First-principles data

Q: What does GGA-PBEsol give for substitutional Mg on the Co site in a sheet of NbCoTe2 (1 in every 8 substituted)?
A: The lattice parameter a is 6.239 Å, the unit-cell parameter b is 7.840 Å, the z_max − z_min of the atomic positions is 4.775 Å, the average distance from the dopant site to its 9 nearest neighbors is 2.841 Å and the relative change in area per atom is 2.614 %.

Task: estimate the GGA-PBE result for InBTeF4 [F-43m].
Answer: lattice parameter a 7.725 Å, ρ 4.743 g cm⁻³, mean distance to the closest neighbouring atom 1.928 Å and minimum atomic pair distance r_min 1.414 Å

Q: What does GGA-PBEsol give for Fe2CoO3 [I4/mmm]?
A: The lattice parameter a is 2.997 Å, the lattice parameter c is 12.64 Å, the ρ is 6.397 g cm⁻³, the mean distance to the closest neighbouring atom is 2.085 Å and the minimum atomic pair distance r_min is 2.050 Å.

Task: estimate the GGA-PBEsol result for a 2D sheet of NbSe2 (niobium diselenide) (biaxially strained in-plane by +0.5%).
Answer: lattice parameter a 3.434 Å and z_max − z_min of the atomic positions 3.333 Å

Task: estimate the GGA-PBEsol result for Y2CO [R-3m].
Answer: lattice parameter a 3.489 Å, lattice parameter c 16.95 Å, ρ 5.739 g cm⁻³, mean distance to the closest neighbouring atom 2.450 Å and minimum atomic pair distance r_min 2.439 Å

Q: What does GGA-PBEsol give for Ga5P2As2Sb [Cm]?
A: The lattice parameter a is 6.934 Å, the unit-cell parameter b is 4.003 Å and the lattice parameter c is 16.54 Å.

Task: estimate the GGA-PBE result for alpha-cristobalite germanium oxide [P4_12_12].
Answer: lattice parameter a 5.078 Å and lattice parameter c 7.313 Å
In experiments on it, a = 4.99, c = 7.06 Å (α-cristobalite type).

Task: estimate the GGA-PBE result for GeSc2Se2Te2 [F222].
Answer: lattice parameter a 8.042 Å, unit-cell parameter b 8.043 Å, lattice parameter c 11.63 Å, ρ 5.085 g cm⁻³, mean distance to the closest neighbouring atom 2.807 Å and average distance from Sc to its 6 nearest neighbors 2.832 Å

Task: estimate the GGA-PBE result for Mg5CdO6 [C2/m].
Answer: lattice parameter a 16.03 Å, unit-cell parameter b 3.068 Å, lattice parameter c 5.341 Å, ρ 4.423 g cm⁻³, mean distance to the closest neighbouring atom 2.129 Å and average distance from Cd to its 6 nearest neighbors 2.301 Å

Task: estimate the PBE+D3(BJ) result for substitutional Zn on the Al site (site 2 of 4) in Al4Se3S [P3m1] (1 in every 16 substituted).
Answer: lattice parameter a 3.711 Å, lattice parameter c 15.69 Å, average distance from the dopant site to its 4 nearest neighbors 2.459 Å and ΔV/V (per-atom volumes) -1.495 %

Task: estimate the GGA-PBEsol result for grattarolaite (Fe3PO7) (remark: not the ground state).
Answer: lattice parameter a 8.049 Å and lattice parameter c 6.919 Å
As measured, it has a = 7.999, c = 6.852 Å (rhombohedral, hexagonal setting, 100 K, synchrotron X-ray powder diffraction).

Task: estimate the GGA-PBEsol result for substitutional Zn on the Al site (site 1 of 2) in NbWMo2Ru2Al2 [P-4m2] (dopant: Zn, 12.5%).
Answer: lattice parameter a 4.372 Å, lattice parameter c 6.188 Å, average distance from the dopant site to its 8 nearest neighbors 2.671 Å and ΔV/V (per-atom volumes) -0.119 %

Task: estimate the GGA-PBE result for Bi substituting for Mg (site 2 of 2) in Mg2CdZn3S6 [P3m1] (1 in 6).
Answer: lattice parameter a 3.983 Å, lattice parameter c 19.74 Å, average distance from the dopant site to its 4 nearest neighbors 2.800 Å and ΔV/V (per-atom volumes) 2.106 %

Task: estimate the GGA-PBEsol result for Cu2GaAlO4 [C2/m] (at a (10-10) biaxial strain of +2.4%).
Answer: lattice parameter a 4.960 Å, unit-cell parameter b 2.979 Å and lattice parameter c 11.62 Å

Task: estimate the r²SCAN result for Pb substituting for Al in Al4AsSb3 [I-42m] (6.25% Pb).
Answer: lattice parameter a 6.103 Å, lattice parameter c 12.18 Å, average distance from the dopant site to its 4 nearest neighbors 2.904 Å and ΔV/V (per-atom volumes) 2.182 %

Task: estimate the rVV10 result for pyrite-type palladium diselenide.
Answer: lattice parameter a 6.336 Å